Computed values

formula  symmetry  case  theory  remark  highest Γ-point phonon frequency [cm⁻¹]  experiment
Mg3P2  P-3m1  -  GGA-PBE  without LO-TO splitting  337  -
AuAg3Sn4  P2/m  -  SevenNet-l3i5 (machine-learned potential)  without LO-TO splitting  152  -
Co6PtPd  P4/mmm  -  SevenNet-0 (machine-learned potential)  without LO-TO splitting  198  -
molybdenum(IV) telluride  -  2D sheet, uniaxial ε = +1.2% along the shortest lattice translation  GGA-PBE  without LO-TO splitting  276  -
Mg2AlTaO6  Fm-3m  -  MACE-MPA-0 (machine-learned potential)  without LO-TO splitting  929  -
In3GaN3As  P3m1  +3% shear strain between [0001] and [11-20]  GGA-PBEsol  without LO-TO splitting  538  -
rock-salt SrO  Fm-3m  at 10 GPa  GGA-PBE  without LO-TO splitting  262  SrO (Fm-3m) at ambient pressure: highest zone-centre phonon = 227 cm⁻¹ (infrared dielectric response)
SnGe4SiN8  Pm  -  MACE-MPA-0+D3(BJ) (machine-learned potential)  without LO-TO splitting  878  -
trigonal ordered In0.5Ga1.5BN3  #156  -  PET-OMAD-S (machine-learned potential)  without LO-TO splitting  1167  -
CoAgZn2  P4/mmm  -1% biaxial strain in the (001) plane  PW91  without LO-TO splitting  225  -
orthorhombic Ba2AsVO6  #38  -  MACE-MPA-0 (machine-learned potential)  without LO-TO splitting  784  -
AlCl3  C2/m  +2% biaxial strain in the (001) plane, other dimensions held  PBE+D3(BJ)  without LO-TO splitting  430  -